Computed values

With hybrid DFT (HSE06), we obtain for Cu24PtTi3Mo4Se32 (Cm, no. 8) a computed band gap of 0.30 eV.
Calculations on Zr3N4 (zirconium nitride) (Pnma, no. 62) (non-spin-polarized) with DFT (r2SCAN) yield a computed band gap of 0.20 eV. Experiment gives Zr3N4 (Pnma) a band gap of 1.8 eV (optical absorption).
Calculations on MnFe6Ge (manganese iron germanide) (P-6m2, no. 187) with DFT (r2SCAN) yield a computed band gap of 0.00 eV.
Calculations on LaBN2 (P-1, no. 2) with an optimally tuned hybrid with spin-orbit coupling yield a computed band gap of 3.37 eV.
With hybrid DFT (HSE06), we obtain for Mg2ScSbO6 (R3, no. 146) a computed band gap of 5.75 eV.
With DFT (r2SCAN), we obtain for xenotime-type DyAsO4 (remark: 4f levels left out) a computed band gap of 4.83 eV.
Calculations on Cs2InCl5 (Pnma) with r2SCAN+rVV10 yield a computed band gap of 3.49 eV.
Calculations on PbTiO3 (lead titanium oxide) (Amm2, no. 38) with DFT (r2SCAN) yield a computed band gap of 2.36 eV.
Calculations on Sr2FeCrAsO3 (P4/nmm) with hybrid DFT (HSE06) yield a computed band gap of 1.19 eV.
With r2SCAN+rVV10, we obtain for Na2ZnCl2F2 (I4/mmm, no. 139) a computed band gap of 4.95 eV.
Calculations on Lu2Hf2O7 (C2/m) (start: r²SCAN) with GW (G0W0 from r2SCAN) yield a computed band gap of 6.30 eV.
Calculations on IrSb (iridium antimonide) (P6_3/mmc, no. 194) with DFT (r2SCAN) yield a computed band gap of 0.00 eV.